Computed values

Within LAK, VNaSi2O6 [C2/c, #15] is found to have a bulk elastic modulus of 129 GPa. In the lab, it shows a bulk modulus of 114.7 GPa (single crystal, single-crystal XRD in diamond-anvil cell to 11 GPa).
Within HSE06, α-niobium dioxide is found to have a bulk elastic modulus of 242 GPa. When it is measured, the bulk modulus is 235 GPa.